Calculated properties

At the r2SCAN+U level, GaO$_6$Y$_3$ in P$\bar{1}$, no. 2 shows a calculated minimum direct band gap of 3.71 eV. Measurements on GaO6Y3 (Cmc21) find a band gap of 5.49 eV (powder, UV-visible absorption).
According to r2SCAN+rVV10, LiS$_4$ScZn$_2$ in P3m1, no. 156 has a calculated E$_g$ of 1.72 eV.
According to r2SCAN, B$_2$Mg$_5$ in Pmmm, no. 47 has a density of 2.04 g/cm³, an E$_{compound}$ − E$_{competing}$ phases of 81 meV per atom, a cohesive energy E$_c$ of 2.99 eV per atom and a density of states at the Fermi level of 0.27 per eV per atom.
At the r2SCAN+rVV10 level, Bi$_4$NiScZn$_3$ in P2$_1$/m, no. 11 shows a density of 9.11 g/cm³, an E$_{compound}$ − E$_{competing}$ phases of 98 meV per atom, a cohesive energy E$_c$ of 2.89 eV per atom and a density of states at the Fermi level of 0.29 per eV per atom.
According to r2SCAN, Co$_2$MnSi$_2$ in R$\bar{3}$m, no. 166 (treated as non-magnetic) has a heat of formation of -0.11 eV per atom.
At the r2SCAN+rVV10 level, Mn$_2$SnZn in Cmcm, no. 63 shows a V/N of 16.3 A^3/atom.
According to r2SCAN, AuNi$_2$Pd$_2$ in P$\bar{3}$, no. 147 has a calculated E$_g$ of 0.00 eV.
At the r2SCAN level, Be$_3$CuTi$_2$ in P6$_3$/mmc, no. 194 shows a heat of formation of -0.23 eV per atom.